## cotunnite HfO2 (#62)
hybrid DFT (HSE06) results
volume: 9.9 Å³/atom
experiment: HfO2 (P21/c): volume = 11.53 Å³/atom (diffraction)

## Na2Ga2OSe3 (#5)
SevenNet-0 (machine-learned potential) results
lowest optical phonon at the zone centre (negative if imaginary): 53.75 cm⁻¹

## LuOsSi3 (#107), using the LaOsSi3 cell parameters
optPBE-vdW results
lowest optical phonon at the zone centre (negative if imaginary): 56.65 cm⁻¹

## K2HgBr3Cl (#8)
r2SCAN+SOC results
theoretical band gap: 2.40 eV

## NaAg2BiBrCl5 (#1)
TM results
remark: doubtful: it includes the strain energy of another functional's geometry
energy of mixing from NaAg2BiBr6 and NaAg2BiCl6 in the R3 structure: 1.238 meV/atom

## CaO (#221)
rigid-ion Morse (force field) results
volume: 12.0 Å³/atom
experiment: CaO (Fm-3m): volume = 13.95 Å³/atom (298 K, diffraction)

## Ruddlesden-Popper Sr2TiO4 (#139)
DFT (PBEsol) results
remark: without LO-TO splitting
top optical phonon: 558 cm-1
experiment: highest zone-centre phonon = 578 cm⁻¹ (powder, Raman)

## LiNbO3-type ZnGeO3 (R3c), -2% uniaxial strain along [11-20]
r2SCAN+D3(BJ) results
theoretical band gap: 2.48 eV

## CoPt5Ni2 (#139)
EAM (force field) results
transverse speed of sound in a polycrystal: 1.951 km/s
elastic Debye temperature: 276.2 K

## PbSn4SeTe4 (#107), +2% isotropic strain within the (100) plane
DFT (PBEsol) results
remark: without LO-TO splitting
top optical phonon: 130 cm-1

## Cd3Mg5S6Se2 (P3m1)
DFT (r2SCAN) results
volume: 24.5 Å³/atom

## CaC2N2SeS (#2)
r2SCAN+SOC results
remark: doubtful: it relaxed to a cell whose proportions differ from the given one's by over 8%
volume: 18.2 Å³/atom

## Hf2SnVO8 (#35)
WC results
remark: doubtful: it includes the strain energy of another functional's geometry
energy of formation: -2.80 eV/atom

## Cd2Y6Ga3Si (#107)
DFT (PBEsol) results
density of states within about 0.4 eV of the Fermi level: 0.598 states/eV per atom
shear modulus (Hill average): 28.36 GPa
Young's modulus (Hill average): 74.92 GPa
elastic constant C11: 118.8 GPa
elastic constant C12: 26.88 GPa
elastic constant C13: 62.29 GPa

## SrCaIr4Ge4 (#65), under biaxial strain of +1.5% in the (001) plane, other dimensions fixed
DFT (PBEsol) results
lowest optical phonon at the zone centre (negative if imaginary): 74.12 cm⁻¹

## double perovskite Sr2CrSbO6 (#12)
DFT (PBEsol) results
largest spin moment on one atom: 2.461 μB
experiment: Sr2CrSbO6 (P-1): ordered moment = 2.368 μB (for Cr, 2 K, neutron powder diffraction)

## Ti3S4Se2 (#156), using the Ge3S4Se2 cell parameters
r2SCAN+rVV10 results
lowest optical phonon at the zone centre (negative if imaginary): 23.17 cm⁻¹

## InNbO3 (P4mm)
MN15-L results
theoretical smallest direct gap: 1.897 eV

## TaV2Mo5 (#139), using the TaNb2Mo5 cell parameters
r2SCAN+SOC results
theoretical band gap: 0.00 eV

## Hf3Se2 (I4/mmm), +0.5% uniaxial strain along [110]
HSE06+D3(BJ) results
theoretical band gap: 0.00 eV

## Hf2ZnNi3Al2 (#115)
HISS+SOC results
density of states within about 0.2 eV of the Fermi level: 0.324 states/eV per atom

## Na2MoOBr5 (#107)
hybrid DFT (HSE06) results
remark: not the ground state; doubtful: two programs disagree under PBEsol
lattice constant c: 11.48 Å

## Hf2TiAlC4 (#47)
DFT (PBEsol) results
density of states within about 0.2 eV of the Fermi level: 0.322 states/eV per atom
shear modulus (Hill average): 146.8 GPa
Young's modulus (Hill average): 362.4 GPa
Poisson's ratio (Hill average): 0.234
longitudinal speed of sound in a polycrystal: 6.895 km/s
transverse speed of sound in a polycrystal: 4.061 km/s

## Pt2CuAl3 (#123)
DFT (PBEsol) results
volume: 13.9 Å³/atom

## Al2WO6 (#162)
PET-OMat-S (machine-learned potential) results
lowest optical phonon at the zone centre (negative if imaginary): 261.7 cm⁻¹

## Cu2Al (#36)
PET-MAD-S 1.6 (machine-learned potential) results
volume: 12.8 Å³/atom

## Ba2Cu2STe2 (#12)
PET-OMAD-S (machine-learned potential) results
elastic Debye temperature: 178.9 K

## Li6PN (P-3m1), 2 + 2 superlattice
PET-OMat-S+D3(BJ) (machine-learned potential) results
bulk modulus: 53 GPa

## In2Ga6Se7S (#156), +0.5% isotropic strain within the (0001) plane
HSE06+D3(BJ) results
volume: 24.5 Å³/atom

## RbKPb2Sb2 (#99)
vdW-DF-cx results
energy of formation: -0.32 eV/atom

## Mo3Cu (#223), using the Mo3Al cell parameters
AM05 results
remark: doubtful: the average over energy may be far from the value at the Fermi level itself, and can even change the other way
density of states within about 0.2 eV of the Fermi level: 0.817 states/eV per atom

## LiTlHfF6 (P312)
r2SCAN+rVV10 results
theoretical band gap: 5.80 eV